[PET-OMAD-S (machine-learned potential)] Sn₄In₃ [C2/m] (remark: without LO-TO splitting): highest Γ-point phonon frequency = 128 cm⁻¹
[LMBJ] CdAg₂Cl₄ [C2/m]: computed bandgap energy = 3.54 eV
[r²SCAN] NbBaS₃ [Pm3̄m], +1.5% biaxial strain in the (001) plane, other dimensions held: average distance from each atom to its closest neighbor = 2.660 Å, minimum first-shell distance around S = 2.439 Å, largest S–ligand distance in the first coordination shell = 2.475 Å
[HSE12s] Ba₆SiGeO₂ [I4̄2m], -1.5% uniaxial strain along [110]: computed bandgap energy = 0.19 eV
[MVS] CuAu-I-type MnNi, on the lattice of RuMn: DOS near E_F (about ±0.4 eV) = 0.768 states/eV per atom, maximum spin magnetic moment on a single atom = 3.642 μ_B
[mBEEF] AlCuCr [I4mm] (remark: not the ground state; doubtful): atomic volume = 12.2 A^3/atom
[HSE] MnGeO₃ [Cmcm] (remark: not the ground state): magnetic moment per atom = 1.00 μB/atom
[GGA-PBEsol] Fe₃V [Pm3̄m] (remark: doubtful): DOS near E_F (about ±0.2 eV) = 0.966 states/eV per atom, average v_F = 3.654 10⁵ m/s, degree of spin polarisation around E_F = -34.63 %, G_VRH = 106.9 GPa, polycrystalline Young's modulus (Hill) = 279.9 GPa, c11 = 316.8 GPa
[optB88-vdW] Ga₂Ir₂ZrHfMg₂ [P4̄m2] (remark: doubtful: it includes the strain energy of another functional's geometry): E_form = -0.54 eV/atom
[GGA-PBEsol] Hg3Be5S7Se [P3m1]: hole effective mass m_h* harmonically averaged over directions = 0.478 m_0
[r2SCAN+D3(BJ)] C₁₄H₈Hg₂I₄S₆ [P1̄], +0.75% biaxial strain in the (001) plane: atomic volume = 18.2 A^3/atom; vs experiment: unstrained C14H8Hg2I4S6 (P-1): volume 17.91 Å³/atom (100 K, diffraction)
[r²SCAN] ThS2 [P4/nmm]: atomic volume = 23.1 A^3/atom; vs experiment: ThS2 (Pnma): volume 22.25 Å³/atom (diffraction)
[r²SCAN] scheelite-type VLuO₄: electron band mass = 2.25 m_0
[OFR2] PtPd₅Lu₂Si [Cm]: DOS near E_F (about ±0.2 eV) = 0.287 states/eV per atom
[PET-MAD-S 1.6+D3(BJ) (machine-learned potential)] KAu2As [Cmcm]: lowest optical phonon frequency at Γ (imaginary shown as negative) = 21.23 cm⁻¹
[SevenNet-l3i5 (machine-learned potential)] In₅AgAuNi₅ [Cm]: lowest optical phonon frequency at Γ (imaginary shown as negative) = 33.55 cm⁻¹